## half-Heusler HfCoBi in F-43m, no. 216
r²SCAN results
shear modulus: 73 GPa
Young's modulus: 186 GPa

## Zr2CoNiGeSb in R3m
r²SCAN results
shear modulus: 85 GPa
Young's modulus: 214 GPa

## LaRhAs in I4_1md, no. 109
r²SCAN results
shear modulus: 32 GPa
Young's modulus: 88 GPa

## BiTeI in F-43m, temperature: 300
Boltzmann equation in r²SCAN+rVV10 results
mean lattice thermal conductivity in r2SCAN with dispersion forces at 300 K: 0.83 W/(m K)
lattice thermal conductivity in its worst direction at 300 K by the Boltzmann equation in r2SCAN: 0.83 W/(m K)
ratio of the best direction's lattice thermal conductivity to the worst's at 300 K by the Boltzmann equation in r2SCAN: 1.00
mean width of the phonons, as a share of their frequency, at 300 K by the Boltzmann equation in r2SCAN: 2.50 %
share of the lattice thermal conductivity that is tunnelling between modes at 300 K by the Boltzmann equation in r2SCAN: 6.00 %
observed: BiTeI (P3m1): thermal conductivity 1 W/(m K) (polycrystal, 300 K, less the electrons' part, laser flash with Dulong-Petit heat capacity)